Calculated properties

Within DFT-r2SCAN, TiNiSi4 [R-3m] is found to have an electronic density of states near the Fermi level (within about 0.2 eV) of 0.315 states/eV per atom.
Within DFT-PBEsol, CoNiAl2 [P21] (-1% uniaxial strain along [100]) is found to have an electronic density of states near the Fermi level (within about 0.2 eV) of 0.761 states/eV per atom, an E_strain of 0.825 meV/atom and a uniaxial stress (tension positive) of -2.345 GPa.
monoclinic GaAlO3 [C2/m] was studied in PBE0@PBE, where its theoretical lowest direct band-gap energy E_dir equals 6.097 eV. When GaAlO3 (alloy, R-3c) is measured, the band gap is 6.45 eV (film, XPS energy-loss onset).
Within DFT-r2SCAN, Pt2LaZn [P4/mmm] (remark: without LO-TO splitting) is found to have an ω_max(Γ) of 166 cm⁻¹.
Ta4Si3Ge [Cmmm] was studied in DFT-PBE (remark: doubtful: it includes the strain energy of another functional's geometry), where its ΔE_f equals -0.16 eV per atom.
CdGeNSb [P3m1] was studied in DFT-PBE, where its lowest zone-center optical phonon frequency (negative if imaginary) equals 57.46 cm⁻¹.
Within MS2, a 2D sheet of Sb (strained +1% along both in-plane axes) is found to have an E_strain of 2.142 meV/atom and a mean in-plane 2D stress (positive = tensile) of 0.660 N/m.
Within DFT-PBE, NaGeNO [Pca21] (+4.5% shear strain between [001] and [010]) (remark: doubtful) is found to have a harmonic mean of the directional hole effective masses of 2.946 m₀.
Within DFT-PBE, rocksalt LuSe [Fm-3m] (remark: without LO-TO splitting) is found to have an ω_max(Γ) of 181 cm⁻¹.
Within DFT-PBEsol, rocksalt AgF [Fm-3m] (remark: doubtful) is found to have an electronic density of states near the Fermi level (within about 0.2 eV) of 0.187 states/eV per atom.
Within DFT-PBE, NaAg3Li4S4 [P-43m] (+2% biaxial strain in the (001) plane) is found to have a cell volume per atom of 18.9 A^3/atom.
rocksalt KF (uniaxially strained by -1% along [001]) was studied in PBE+D3(BJ) (remark: doubtful), where its harmonic mean of the directional hole effective masses equals 2.787 m₀.
Within DFT-PBE, Li4PH [I41/a] is found to have a lowest zone-center optical phonon frequency (negative if imaginary) of 107.5 cm⁻¹, a mean electronic dielectric constant ε_∞ of 6.437 and a long-wavelength refractive index n_∞ averaged over polarisation directions of 2.537.
NbRu [P-6m2] (lattice parameters set to MoRu values) was studied in MACE-MPA-0 (machine-learned potential), where its lowest zone-center optical phonon frequency (negative if imaginary) equals 79.72 cm⁻¹.
NaCoZrF7 [Cmcm] was studied in PBE+U, where its net magnetic moment μ equals 0.30 Bohr magnetons per atom.
In2GaN3 [P3m1] was studied in PBE+D4, where its theoretical energy gap equals 0.00 eV.
Within PET-OMat-S (machine-learned potential), CoNiGeSi [P4mm] (ε_biax = -3% in the (100) plane) is found to have a cell volume per atom of 12.1 A^3/atom.
Pb2SeTe [R-3m] was studied in vdW-DF, where its cell volume per atom equals 35.2 A^3/atom.
Li2NiO2F [C2/m] was studied in PBE+U, where its cell volume per atom equals 8.5 A^3/atom.
Within MACE-MPA-0 (machine-learned potential), cubic SrHfO3 [Pm-3m] (remark: without LO-TO splitting) is found to have an ω_max(Γ) of 569 cm⁻¹.
Within DFT-PBEsol, GdNiBi [F-43m] is found to have a theoretical energy gap of 0.21 eV.
ScY2InO6 [R3] was studied in MACE-MPA-0 (machine-learned potential), where its lowest zone-center optical phonon frequency (negative if imaginary) equals 141.8 cm⁻¹.
Within DFT-PBE, MnFe2Co8Ni [Cmm2] is found to have an electronic density of states near the Fermi level (within about 0.4 eV) of 1.198 states/eV per atom, a DOS spin polarization near E_F of -43.50 % and a maximum atom-resolved spin moment of 2.884 μB.
Within optB86b-vdW, InGa2As2Sb [P3m1] (ε_biax = +4.5% in the (0001) plane) (remark: doubtful) is found to have an electronic density of states near the Fermi level (within about 0.2 eV) of 0.051 states/eV per atom.